With vdW-DF-cx, we obtain for Zr₂Ti₂GeSi (#99) a calculated band gap of 0.00 eV.
With WC, we obtain for Zn₆HgS₆Se (#160) a calculated band gap of 0.94 eV.
With HSE06 hybrid DFT, we obtain for LaSbO₄ (#88) a calculated band gap of 4.59 eV.
With r2SCAN meta-GGA, we obtain for CaAg₂GaGe (#107) a calculated band gap of 0.00 eV.
With HSE06 hybrid DFT, we obtain for Sr2Au (Pnnm) a calculated band gap of 0.00 eV.
With HSE12s, we obtain for Cd₃Sn₃S₄Se₂ (#156) (at the lattice parameters of Pb₃Sn₃S₄Se₂) a calculated band gap of 0.79 eV.
Calculations on Sc4Pt4BiSb3 (P-43m) with HSE06 hybrid DFT yield a calculated band gap of 0.82 eV.
Calculations on KInS (#11) ((001) in-plane biaxial strain of +3%) with HISS+SOC yield a calculated band gap of 1.55 eV.
Calculations on CsNa₂I₃ (#164) with PBEsol0 yield a calculated band gap of 5.12 eV.
Calculations on α-Ti (#194) (strained +3% in shear between [112̄0] and [11̄00]) with HSE06 hybrid DFT yield a calculated band gap of 0.00 eV. In the lab, unstrained Ti (P63/mmc) shows a band gap of 0 eV (a metal, no gap).
Calculations on KMgSb (#129) with DD-r2SCANH yield a calculated band gap of 2.29 eV.
Calculations on spinel ZnGa2O4 (Fd-3m) (-1% uniaxial strain along [111]) with r2SCAN meta-GGA yield a calculated band gap of 3.25 eV.
Calculations on SiGe₃ (#160) (+3% biaxial strain in (0001), no Poisson relaxation) with GFN1-xTB (tight binding) (remark: doubtful: the gap is so narrow that the bands may be crossed or inverted) yield a calculated band gap of 0.13 eV.
Calculations on Nb3CN2 (Ima2) with PBEsol+DMFT yield a calculated band gap of 0.00 eV.
Calculations on Nb₃Au (#223) with PBEsol+DMFT yield a calculated band gap of 0.00 eV. In the lab, Nb3Au (Pm-3n) shows a band gap of 0 eV (A15, a metal, no gap).
With GW (G₀W₀@r2SCAN), we obtain for KAuC2 (P42/mmc) a calculated band gap of 3.55 eV.